Mg2As2Te2Se3 (space group P-3m1, no. 164) | HSE06 | computed band-gap energy 1.29 eV
ordered AlSb0.5As0.5 (space group P-4m2, no. 115) | HSE06 | computed band-gap energy 1.33 eV
Be2(BO3)(OH)·H2O (space group P1, no. 1) | r2SCAN | computed band-gap energy 6.16 eV
Nb3WO5 (space group Amm2, no. 38) | r2SCAN | computed band-gap energy 0.00 eV
Rb2NaIn3Te6 (space group P-3m1) | r²SCAN+rVV10 | computed band-gap energy 0.55 eV
chalcopyrite zinc silicon phosphide (space group I-42d, no. 122) | HSE06 | computed band-gap energy 1.98 eV; vs expt.: band gap 2.1 eV (chalcopyrite)
Cs3AsTe4 (space group Pnma, no. 62) | HSE06 | computed band-gap energy 1.01 eV
potassium disilicate (space group Pbcn, no. 60) | HSE06 | computed band-gap energy 5.97 eV
DyCu2BS4 (space group P3121) | HSE06 (remark: 4f levels left out) | computed band-gap energy 2.01 eV
Tl2CoMnO6 (space group P2_1/c, no. 14) | r²SCAN+U | computed band-gap energy 0.51 eV
Zn4H2SCl4 (space group I-4, no. 82) | HSE06 | computed band-gap energy 5.14 eV
orthorhombic lead fluoride | HSE06 | computed band-gap energy 5.48 eV; vs expt.: PbF2 (CaF2 type, Fm-3m): band gap 5.0 eV (approximate)
AcPtAs (space group P213) | HSE06 | computed band-gap energy 0.32 eV
SnGeS4 (space group I-42m) | G0W0 with spin-orbit coupling | computed band-gap energy 2.44 eV
Be2SiO4 (space group R-3) | DD-r²SCANH | computed band-gap energy 10.12 eV; vs expt.: band gap 8.5 eV (single crystal, 300 K, estimate from VUV reflection and luminescence excitation spectra)
Cs4SeCl2 (space group Cmmm, no. 65) | DD-r²SCANH with spin-orbit coupling | computed band-gap energy 3.49 eV
PbLa2O5 (space group Pnma, no. 62) | HSE06 | computed band-gap energy 3.04 eV
orthorhombic calcium stannate | HSE06 | computed band-gap energy 4.23 eV; vs expt.: band gap 4.4 eV (powder, diffuse reflectance)
MgPdSn (space group R-3m, no. 166) | r2SCAN | computed band-gap energy 0.00 eV
Nb3TeI7 (space group P6_3mc, no. 186) | HSE06 | computed band-gap energy 1.24 eV
Pb2HfTiO6 (space group P4mm, no. 99) | HSE06 | computed band-gap energy 3.50 eV
InSbSe (space group Pm, no. 6) | HSE06 | computed band-gap energy 1.36 eV
mercury titanate (space group R-3, no. 148) | r²SCANh | computed band-gap energy 2.82 eV
CsCo2As2 (space group P-3m1) | r2SCAN | computed band-gap energy 0.00 eV
Tl3AlSi2Te6 (space group P-31c, no. 163) | HSE06 | computed band-gap energy 1.22 eV
aluminum nitride (space group P6_122, no. 178) | an optimally tuned hybrid | computed band-gap energy 2.79 eV; vs expt.: AlN (2H wurtzite, P63mc): band gap 6.3 eV (direct)
MgCd2Te3 (space group Cc) | DD-r²SCANH with spin-orbit coupling | computed band-gap energy 2.32 eV
AuGaO2 (space group R-3m) | evGW0 | computed band-gap energy 1.28 eV
Ca2Ta2O6F (space group Fd-3m) | r2SCAN | computed band-gap energy 0.00 eV
TlAu3S2 (space group Ima2, no. 46) | HSE06 | computed band-gap energy 1.20 eV
germanium tetrabromide (space group P-43m, no. 215) | HSE06 | computed band-gap energy 3.44 eV
LuO(NO3) (space group I-4) | r²SCANh | computed band-gap energy 4.22 eV